DFT results

Crystal	Symmetry	Case	Method	Remark	Result	observed
orthorhombic ordered CaMgSi0.5Ge0.5	#26	-	MACE-MPA-0 (machine-learned potential)	-	isotropic shear modulus μ (Hill approximation) 36.10 GPa; Hill Young's modulus EH 87.46 GPa; νH 0.211; vL (polycrystal) 5.994 km s⁻¹; S-wave velocity of the polycrystalline material 3.626 km s⁻¹; Debye temperature from elastic constants 418.8 K	-
Zr2RuZn	P4/mmm	on the lattice of Ti2RuZn	r²SCAN	-	ρ(300 K) 15.2 μΩ·cm	-
RbKF2	Fm-3m	-	HSE06+BSE	-	exciton binding energy (lowest direct state) 1.376 eV; optical gap (lowest bright exciton) 6.946 eV; RI at 589 nm (incl. excitons) 1.558	-
L10 NiFe	#123	-1.5% uniaxial strain along [100]	TPSS	doubtful	Fermi velocity averaged over the Fermi surface 4.739 10⁵ m/s	-
Y6Sb3TeSe2	C2/m	-	GGA-PBEsol	-	vL (polycrystal) 4.537 km s⁻¹; S-wave velocity of the polycrystalline material 2.575 km s⁻¹; Debye temperature from elastic constants 285.0 K	-
LaScP2	P4/mmm	-	HSE	-	mean atomic volume 23.6 Å³ per atom	-
hexagonal CaAuGe	#187	on the lattice of BaAuGe	HSE	without LO-TO splitting	maximum zone-center phonon frequency (no LO-TO splitting) 162 cm-1	-
orthorhombic ordered Cd0.75Zn0.25Te	#38	-1.5% uniaxial strain along [100]	HLE16	-	calculated energy gap 1.52 eV	-
tetragonal CdIn2S4	#87	-	N12-SX	-	mean atomic volume 26.7 Å³ per atom	CdIn2S4 (Fd-3m): volume 22.48 Å³/atom (diffraction)
hexagonal EuZnSi	#194	-	MACE-MPA-0 (machine-learned potential)	without LO-TO splitting	maximum zone-center phonon frequency (no LO-TO splitting) 264 cm-1	-
tetragonal KBe4As3	#123	-	PET-MAD-S 1.6 (machine-learned potential)	-	min. optical phonon freq. at Γ (imag. as negative) 84.75 cm-1; average lattice thermal conductivity at 300 K 5.042 W/m-K; in-plane (⊥ c) lattice thermal conductivity at 300 K 6.986 W/m-K; κL along the c axis at 300 K 1.153 W/m-K; Tr(κL)/3 at 300 K with zero isotopic mass variance 5.051 W/m-K	-
tetragonal ZnTl2Se4	#121	-	MGGAC	-	CBM effective mass 0.13 m_e	-
trigonal Ru3Cu2Ag	#156	-	GGA-PBEsol	-	S-wave velocity of the polycrystalline material 2.819 km s⁻¹; Debye temperature from elastic constants 395.8 K	-
trigonal HgAlSeI	#156	-	HSE	-	calculated energy gap 1.82 eV	-
rhombohedral Pb6SnTe7	#166	-	HISS	-	calculated Eg^dir 1.104 eV	-
B2 FeAl	-	-	GGA-PBEsol	without LO-TO splitting	maximum zone-center phonon frequency (no LO-TO splitting) 358 cm-1	-
tetragonal AgCd2AlO4	#121	-	GGA-PBEsol	-	N(E) within ~0.4 eV of EF 0.227 states/eV per atom	-
rhombohedral SrMgS2O8	#148	-	r²SCAN	without LO-TO splitting	maximum zone-center phonon frequency (no LO-TO splitting) 1178 cm-1	-
Cs2SnCl3Br	I4mm	-	GGA-PBEsol	without LO-TO splitting	maximum zone-center phonon frequency (no LO-TO splitting) 171 cm-1	-
tetragonal Sc2ZrIn	#123	-	RPA@r2SCAN	-	enthalpy of formation -0.27 eV/atom	-
Li3ClIBr	Cc	-	PET-OMAD-S (machine-learned potential)	-	isotropic shear modulus μ (Hill approximation) 5.96 GPa; Hill Young's modulus EH 16.25 GPa; Γ-point frequency of the computational cell's topmost phonon branch 364.2 cm-1; ΔE_mix vs. Imm2 Li3ClI2 and Imm2 Li3ClBr2 2.431 meV per atom; νH 0.363; vL (polycrystal) 3.089 km s⁻¹	-
orthorhombic BaCu3O4	#65	+3% uniaxial strain along [001]	GGA-PBEsol	-	N(E) within ~0.2 eV of EF 0.331 states/eV per atom; spin polarisation of the electronic states near the Fermi level 1.72 %; largest atomic spin magnetic moment 0.187 μB; strain energy 2.338 meV per atom; uniaxial stress σ (positive in tension) 1.722 GPa	-
orthorhombic FrK3Cl4	#65	-	r²SCAN	-	min. optical phonon freq. at Γ (imag. as negative) 39.74 cm-1	-
orthorhombic Nb4Ni	#69	at 12 GPa	vdW-DF2	-	N(E) within ~0.2 eV of EF 1.036 states/eV per atom	-
monoclinic Ca2N2S	#15	+1.6% uniaxial strain along [010]	HSE	-	mean atomic volume 18.2 Å³ per atom	-
tetragonal SrLa2S2F4	#139	-1% biaxial strain in the (001) plane	GGA-PBEsol	-	min. optical phonon freq. at Γ (imag. as negative) 73.17 cm-1	-
monoclinic Nb4V3WAl4	#10	-	r²SCAN	-	enthalpy of formation -0.23 eV/atom	-
tetragonal MgSc2GeN4	#121	-	PET-OMat-S+D3(BJ) (machine-learned potential)	-	min. optical phonon freq. at Γ (imag. as negative) 222.7 cm-1	-
trigonal GaB2P3	#156	at 16 GPa	r²SCAN	-	unit-cell parameter a 3.283 Å; unit-cell parameter c 8.293 Å; calculated density 3.953 g/cm^3; nearest-neighbor distance averaged over all atoms 1.965 Å; min. P–1NN distance 1.905 Å; largest P–ligand distance in the first coordination shell 1.986 Å	-
tetragonal BeH2	#122	-3.6% uniaxial strain along [100]	PBEsol on HSE06 bands with spin–orbit coupling	-	spherically averaged electron mobility μn (300 K) 209.4 cm2/V·s; longitudinal electron mobility (parallel to stress, 300 K) 188.5 cm2/V·s; mean electron mobility transverse to the applied stress at 300 K 219.8 cm2/V·s; Tr(μh)/3 at T = 300 K 55.13 cm2/V·s; hole mobility along the stress direction at 300 K 51.67 cm2/V·s; average hole mobility perpendicular to the stress at 300 K 56.86 cm2/V·s	-
PSF3	Pmn21	at 1.5 GPa	rVV10	-	min. optical phonon freq. at Γ (imag. as negative) 51.86 cm-1	-
tetragonal Pb2SnS2Se	#139	-	PET-MAD-S 1.6 (machine-learned potential)	-	enthalpy of formation -0.61 eV/atom	-